PBEsol run on VCu3 (Pm-3m) finished: elastic stiffness constant C12 = 137.2 GPa, elastic stiffness constant C44 = 81.08 GPa, max. atomic spin moment ms = 2.068 μ_B, direction-averaged ωp = 4.541 eV, mean ρ0 × λ over crystal directions = 9.742 10⁻¹⁶ Ω m², Poisson's ratio νH in the Hill approximation = 0.350
PBEsol run on BaPt5 (P6/mmm) finished: intrinsic resistivity at 300 K = 17.8 μΩ-cm
r2SCAN run on Au2B (Pnnm) finished: density = 14.44 g/cm^3, mean distance to the closest neighbouring atom = 2.163 Å, lattice constant a = 5.033 Å, b-axis length = 5.034 Å, cell parameter along the c axis = 3.673 Å, average Au-site bond length (3 nearest neighbors) = 2.259 Å
rVV10 run on ordered Hf0.2Zr0.8Se2 (P-3m1) (remark: doubtful: the gap is so narrow that the bands may be inverted) finished: harmonic mean of the directional hole effective masses = 0.414 m_e
r2SCAN run on Mg2LaAg2 (I4/mmm) finished: average DOS within approximately ±0.2 eV of the Fermi level = 0.658 states/eV per atom, direction-averaged ωp = 5.298 eV, basal-plane Drude plasma energy ħω_p = 5.390 eV, c-axis Drude plasma frequency = 5.111 eV, mean ρ0 × λ over crystal directions = 10.98 10⁻¹⁶ Ω m², in-plane ρ0 × λ (⊥ c) = 10.78 10⁻¹⁶ Ω m²
r2SCAN+D3(BJ)-ATM+SOC run on BaCaZnBi2 (Cmc21) finished: computed VBM–CBM gap = 0.00 eV
WC run on CdGaAsS (R3m) finished: E_form = -0.49 eV atom⁻¹
SevenNet-l3i5 (machine-learned potential) run on gallium monosulfide (Pnnm), uniaxial [100] strain of +2% finished: atomic volume = 23.9 Å³/atom [experimental value: unstrained GaS (P63/mmc): volume 21.57 Å³/atom (diffraction)]
SG4 run on CsSnGaF6 (P1), uniaxial [001] strain of -2.4% finished: computed Eg (direct) = 4.669 eV
MS-PBEl run on YZr2Au (P4mm), lattice fixed to that of YZr2Ni finished: average DOS within approximately ±0.2 eV of the Fermi level = 1.019 states/eV per atom, Fermi velocity averaged over the Fermi surface = 2.451 10⁵ m/s
PBEsol run on Rb5NaO2Te (P4/mmm) (remark: doubtful) finished: harmonic mean of the directional hole effective masses = 2.243 m_e
PBEsol run on BaGaAlSe4 (P4/nbm) finished: effective mass of electrons = 0.31 m_e
SCAN+rVV10 run on VSn2Se4Te2 (C2/m) (remark: not the ground state) finished: E_form = -0.34 eV atom⁻¹
PET-OMAD-S (machine-learned potential) run on TaNb3Mo3Al (R3) (remark: without LO-TO splitting) finished: highest phonon wavenumber at q = 0 (without LO–TO splitting) = 306 cm⁻¹
LDA run on H2InCl5 (P1) (remark: without LO-TO splitting) finished: highest phonon wavenumber at q = 0 (without LO–TO splitting) = 2248 cm⁻¹
r2SCAN+SOC run on BaIn2Te4 (I422) finished: atomic volume = 38.6 Å³/atom